Cd3SSeTe in Cm by GGA-PBE => mean atomic volume 30.5 Å³ per atom
Cs2IBr in Fm-3m, -1.6% (001) biaxial strain by SevenNet-0 (machine-learned potential) => mean atomic volume 46.3 Å³ per atom
AlGaIn4N6 in Cm, under uniaxial strain of -1% in the [001] direction by GFN1-xTB (tight binding) => mean atomic volume 15.5 Å³ per atom
NiPt2Ru in P4/mmm, under uniaxial strain of -3.6% in the [110] direction by SCAN => mean atomic volume 13.1 Å³ per atom
PbSnO3 in Amm2, +2.25% biaxial strain in the (010) plane by GGA-PBEsol => mean atomic volume 14.2 Å³ per atom; vs experiment: unstrained PbSnO3 (Fd-3m): volume 15.39 Å³/atom (diffraction)
thallium arsenic selenide (Tl3AsSe3) in R3m by WC => mean atomic volume 28.4 Å³ per atom; vs experiment: volume 28.50 Å³/atom (diffraction)
WSeO6 in P4mm by r²SCAN => mean atomic volume 13.2 Å³ per atom
NaCl-type yttrium arsenide, pressure: 4.5 GPa by PET-OMAD-S (machine-learned potential) => mean atomic volume 22.5 Å³ per atom; vs experiment: YAs (Fm-3m) at ambient pressure: volume 24.21 Å³/atom (diffraction)
Pd20Eu3As6 in Fm-3m by PBE+U => mean atomic volume 17.5 Å³ per atom
lithium tantalate (LiTaO3) in Cmcm by SevenNet-l3i5 (machine-learned potential) => mean atomic volume 14.7 Å³ per atom; vs experiment: LiTaO3 (R3c): volume 10.57 Å³/atom (293 K, diffraction)
columbite titanium dioxide by Buckingham (force field) => mean atomic volume 10.0 Å³ per atom; vs experiment: TiO2 (P42/mnm): volume 10.41 Å³/atom (diffraction)
PtMoTi2 in Fm-3m by r²SCAN => mean atomic volume 15.3 Å³ per atom
NiCoFe2 in Fm-3m, pressure: 12 GPa by GGA-PBEsol => mean atomic volume 10.6 Å³ per atom
moschelite (HgI) in I4/mmm by r2SCAN+D3(BJ) => mean atomic volume 35.9 Å³ per atom; vs experiment: volume 34.92 Å³/atom (150 K, diffraction)
Sr2HfSnO6 in C2/m, at 4 GPa by GGA-PBE => mean atomic volume 13.5 Å³ per atom
Cd2RbAsTe in I-4m2 by PET-OMAD-S (machine-learned potential) => mean atomic volume 36.2 Å³ per atom